DFT results

| Crystal | Space group | System | Functional | Remark | Result | experiment |
|---|---|---|---|---|---|---|
| cubic rubidium magnesium fluoride | - | - | PBE | - | average volume per atom 14 Å3/atom | - |
| Al2 Ga3 In1 N6 | P3m1, No. 156 | neutral H at an interstitial site (H_i), vs. pure elements, 36 atoms/cell | PET-OMat-S (machine-learned potential) | - | E_f 1.0 eV | - |
| Al1 Ga3 In2 Sb6 | P3m1, No. 156 | neutral Al antisite on the In site (AlIn) (site 1 of 2), vs. pure elements, 36 atoms/cell | PBE | - | E_f -0.2 eV | - |
| Ga1 In2 Se3 | Cm, No. 8 | nanosheet, 2 layers thick | PBE+D3(BJ) | - | cleavage energy 0.3 J/m^2 | - |
| C3 Ge1 O8 | C2, No. 5 | Ga-on-C substitution (GaC) (site 2 of 2), 1 in every 6 substituted | r²SCAN | doubtful: it includes the strain energy of another functional's geometry | energy of substitution -1.9 eV | - |
| Al1 I1 Li1 P1 | R3m, No. 160 | (11-20)-oriented surface, slab thickness = 6.3 Å | LDA | doubtful: the cells may differ in a second way, such as a distortion that only some of them made, so their differences needn't come from the stated change | mean distance to the closest neighbouring atom 2.343 Å; z_max − z_min of the slab's atomic positions 4.749 Å; shortest interatomic distance 2.132 Å | - |
| Ge4 Si3 | R3m, No. 160 | neutral vacancy on the Ge sublattice (VGe) (site 1 of 8), 42-atom supercell | PBEsol | - | average outward displacement of the defect's nearest neighbors -0.606 Å; largest host-atom relaxation distance 1.974 Å | - |
| La2YAl3O9 | P-3m1 | - | HSE06@PBE | - | computed band gap 4.9 eV | - |
| magnesium telluride | P6_3mc, No. 186 | (10-10)-oriented surface, slab thickness = 3.9 Å | HSE06@PBE | - | computed minimum vertical band gap 3.646 eV | bulk MgTe (zincblende, F-43m): band gap = 3.4 eV (direct, low temperature) |
| Al1 N2 Sc1 | P-6m2, No. 187 | (11-20)-oriented surface, slab thickness = 7.0 Å | PBE | doubtful: it includes the strain energy of another functional's geometry | surface energy σ 1.3 J/m^2 | - |
| L12 Ni3Fe | Pm-3m | - | PBEsol | - | cell length a 3.488 Å; calculated density 9.074 g/cm3; mean distance to the closest neighbouring atom 2.466 Å; shortest interatomic distance 2.466 Å | a = 3.54 Å (L1_2) |
| Pb3 S1 Se2 | Immm, No. 71 | (100)-oriented surface, slab thickness = 8.5 Å | HSE06 | - | ionization potential 5.0 eV | - |
| P4 Sb2 Zn3 | P-43m, No. 215 | - | PBE | - | compression modulus 54 GPa | - |
| HfZr2Si3O12 | P2 | - | revPBE | doubtful: it includes the strain energy of another functional's geometry | mixing energy relative to HfSiO4 and ZrSiO4 in the P2 structure -0.938 meV/atom | - |
| Ga1 In1 O2 | R3m, No. 160 | nanosheet, 1L | LDA | doubtful | conduction band minimum below the vacuum level 5.8 eV | - |
| LaAgPb5 | P4/mmm | Ca substituting for La, 1 in 4 | PBEsol | - | DOS within ~0.4 eV of EF 0.449 states/eV per atom | - |
| barium zinc fluoride | Cmc2_1, No. 36 | (110)-oriented surface, slab thickness = 8.0 Å | PBEsol | - | ionization potential 6.2 eV | - |
| Ta2NbC3 | Immm | neutral Nb vacancy, 30-atom cell | PBE | - | DOS within ~0.4 eV of EF 0.277 states/eV per atom | - |
| C1 N1 Nb1 Ti1 | R3m, No. 160 | neutral native C interstitial (C_i), 28-atom supercell | PBEsol | - | DOS within ~0.4 eV of EF 0.360 states/eV per atom | - |
| Mg1 O2 Zn1 | P3m1, No. 156 | (11-20)-oriented surface, slab thickness = 8.2 Å | PW91 | - | computed minimum vertical band gap 2.170 eV | Mg1 O2 Zn1 (alloy, P63mc): band gap = 4.5 eV (film) |
| Hf2Ta2WC5 | Imm2 | - | RPBE | doubtful: it includes the strain energy of another functional's geometry | formation energy from the elements -0.6 eV/atom | - |
| low-temperature Ni3Sn2 | - | - | r²SCAN | - | DOS within ~0.4 eV of EF 0.527 states/eV per atom | - |
| MgHg2S2Se | P3m1 | (11-20) surface, 4.3 Å film | HSE06@PBE | - | computed minimum vertical band gap 3.114 eV | - |
| Al1 Ga1 P2 | P-4m2, No. 115 | neutral Ga antisite on the P site (GaP), vs. pure elements, 32 atoms/cell | MACE-MPA-0 (machine-learned potential) | - | E_f 2.0 eV | - |